Calculated properties

PBEsol run on Cu2AgSn2 (space group P-3m1) finished: bulk elastic modulus = 86 GPa
PBEsol run on trigonal Ta₂W₃Ru₄ (space group P-3m1, trigonal) finished: bulk elastic modulus = 268 GPa
PBEsol run on Mg2Zn3SeTe4 (space group R3m) finished: bulk elastic modulus = 46 GPa
Stillinger-Weber (force field) run on orthorhombic CdHg₄Te₅ (space group Imm2, orthorhombic) finished: bulk elastic modulus = 42 GPa
PET-OMAD-S (machine-learned potential) run on orthorhombic Y₂PtAu (space group Amm2, orthorhombic) finished: bulk elastic modulus = 96 GPa
SevenNet-0 (machine-learned potential) run on Hg2SnGeP4 (space group I-4) finished: bulk elastic modulus = 62 GPa
PBEsol run on tetragonal YCuInAl₄ (space group P4/mmm, tetragonal) finished: bulk elastic modulus = 81 GPa
MACE-MPA-0 (machine-learned potential) run on tetragonal VRuCu₂ (space group P4/mmm, tetragonal) finished: bulk elastic modulus = 185 GPa
HISS run on tetragonal Sr₂ZnO₂Cl₂ (space group I4/mmm, tetragonal) finished: bulk elastic modulus = 64 GPa
SevenNet-l3i5 (machine-learned potential) run on rhombohedral Sc₂MgSe₄ (space group R3m, rhombohedral) finished: bulk elastic modulus = 51 GPa
AFQMC run on B3 BeSe finished: bulk elastic modulus = 80 GPa; vs measured: bulk modulus 92.2 GPa (zinc blende (B3), powder, 300 K)
PBEsol run on tetragonal BaSrGa₂Al₂ (space group P4mm, tetragonal) finished: bulk elastic modulus = 35 GPa